In experiments on unstrained Ga2O3 (C2/m), the volume is 10.44 Å³/atom (273 K, diffraction). Within GFN1-xTB (tight binding), β-gallium(III) oxide (+3% (100) biaxial strain) is found to have a volume per atom of 11.4 Å³ per atom.
tetragonal Ge₉Si [I4̄m2] was studied in Tersoff (force field), where its volume per atom equals 22.3 Å³ per atom.
Within PBE, triclinic CdZnPt₂F₁₂ [P1̄] (-4.5% (001) biaxial strain) is found to have a volume per atom of 13.6 Å³ per atom.
Measurements on Zr (Im-3m) find a volume of 23.72 Å³/atom (diffraction). beta-zirconium was studied in r2SCAN, where its volume per atom equals 23.0 Å³ per atom.
Measurements on Tl (P63/mmc) find a volume of 28.57 Å³/atom (297 K, diffraction). Within PET-MAD-S 1.6 (machine-learned potential), Tl [P63/mmc] is found to have a volume per atom of 30.1 Å³ per atom.
Sr2ZrNbO6 [P4/mmm] (at 4 GPa) was studied in PET-OMat-S (machine-learned potential), where its volume per atom equals 13.8 Å³ per atom.
Within PBE, orthorhombic In₂GaAlP₄ [Pmm2] is found to have a volume per atom of 23.5 Å³ per atom.
monoclinic ScInN₂ [C2/m] (+1.5% (001) biaxial strain) was studied in MACE-MPA-0 (machine-learned potential), where its volume per atom equals 12.4 Å³ per atom.
Within PET-OMat-S+D3(BJ) (machine-learned potential), perovskite cadmium metastannate (under uniaxial strain of +1.5% in the [010] direction) is found to have a volume per atom of 12.5 Å³ per atom.
tetragonal BaSrO₂₀ [P422] (under uniaxial strain of +1% in the [110] direction) was studied in PBE+D3(BJ), where its volume per atom equals 13.6 Å³ per atom.
Within PBE, Mg10TlGa [C2] (-4.5% biaxial strain in the (001) plane) is found to have a volume per atom of 21.8 Å³ per atom.
Within PBE, monoclinic Tl₂ZnHfS₄ [C2/m] is found to have a volume per atom of 23.7 Å³ per atom.
Measurements on unstrained LaAlO3 (Pm-3m) find a volume of 11.08 Å³/atom (diffraction). cubic LAO [Pm3̄m] (under uniaxial strain of +1.5% in the [111] direction) was studied in LDA, where its volume per atom equals 10.6 Å³ per atom.
hexagonal KMo₃S₃ [P6₃/m] (-1.5% (0001) biaxial strain) was studied in PBE, where its volume per atom equals 21.6 Å³ per atom.
Ga3AlN4 [P3m1] (-0.8% uniaxial strain along [0001]) was studied in PBEsol, where its volume per atom equals 11.1 Å³ per atom.
Hf2Zr2C3N [R-3m] (+0.8% biaxial strain in the (10-10) plane) was studied in PBE, where its volume per atom equals 12.7 Å³ per atom.